formula, symmetry, method, remark, result, measured
Zr2SnC MAX phase, P63/mmc, DFT (PBE), -, a-axis lattice constant 3.373 Å; unit-cell edge length c 14.748 Å, "a = 3.358, c = 14.57 Å (211 MAX phase)"
Ba2GdInTe5, "Cmc21, orthorhombic", DFT (PBE), -, a-axis lattice constant 4.597 Å; lattice parameter b 20.597 Å, "a = 4.501 Å (153 K, X-ray diffraction, on the paper's own axes)"
zinc-blende CdS, F-43m, LAK, -, a-axis lattice constant 5.961 Å, "a = 5.82 Å (cubic, X-ray diffraction)"
YCl3, C2/m, PBE0, -, a-axis lattice constant 6.964 Å; lattice parameter b 12.052 Å; unit-cell edge length c 7.123 Å; β 108.22 degrees, "a = 6.92, b = 11.94, c = 6.44 Å (diffraction, on the paper's own axes)"
wurtzite InN, P63mc, revPBE+D3, -, a-axis lattice constant 3.553 Å; unit-cell edge length c 5.744 Å, "a = 3.533, c = 5.693 Å (300 K)"
LiV3O8, "P21/m, monoclinic", optB88-vdW, -, a-axis lattice constant 6.658 Å; lattice parameter b 3.564 Å; unit-cell edge length c 11.793 Å; β 104.39 degrees, -
PrScO3, "Pnma, orthorhombic", LAK, -, a-axis lattice constant 5.850 Å; lattice parameter b 8.125 Å; unit-cell edge length c 5.659 Å, "a = 5.78, b = 8.024, c = 5.607 Å (orthorhombic perovskite, Pnma setting, powder X-ray diffraction, on the paper's own axes)"
D022 TaPd3, I4/mmm, optB88-vdW, -, a-axis lattice constant 3.924 Å; unit-cell edge length c 8.056 Å, "a = 3.88, c = 7.978 Å (D022)"
tetrahedrite Cu12Sb4S13, -, LAK, -, a-axis lattice constant 10.549 Å, a = 10.391 Å (tetrahedrite)
BaIn2O4, "P21/c, monoclinic", DFT (r2SCAN), -, a-axis lattice constant 10.427 Å; lattice parameter b 5.849 Å; unit-cell edge length c 14.484 Å; β 110.07 degrees, -
tetragonal BiOI, P4/nmm, hybrid DFT (HSE06), it relaxed far from the starting structure, a-axis lattice constant 3.982 Å; unit-cell edge length c 11.089 Å, "a = 4.02, c = 9.16 Å (E0_1 type)"
calcite (CaCO3), -, DFT (r2SCAN), -, a-axis lattice constant 5.003 Å; unit-cell edge length c 16.970 Å, "a = 4.99, c = 17.06 Å (calcite)"
Bi4O3(BO3)2, "P21/c, monoclinic", r2SCAN+rVV10, -, a-axis lattice constant 11.080 Å; lattice parameter b 6.578 Å; unit-cell edge length c 11.035 Å; β 91.08 degrees, -
In2BP3O12, "P63/m, hexagonal", r2SCAN+D4, -, a-axis lattice constant 8.164 Å; unit-cell edge length c 7.774 Å, "a = 8.17, c = 7.737 Å (293 K, diffraction)"
pyrochlore Sn2Ta2O7, -, HSE06+D3, -, a-axis lattice constant 10.555 Å, "a = 10.475 Å (pyrochlore, powder)"
Ag6Mo10O33, P-1, PBE+D3, -, "a-axis lattice constant 7.554 Å; lattice parameter b 8.278 Å; unit-cell edge length c 11.307 Å; unit cell angle ∠(b, c) 81.40 degrees; β 78.34 degrees; unit cell angle ∠(a, b) 74.11 degrees", -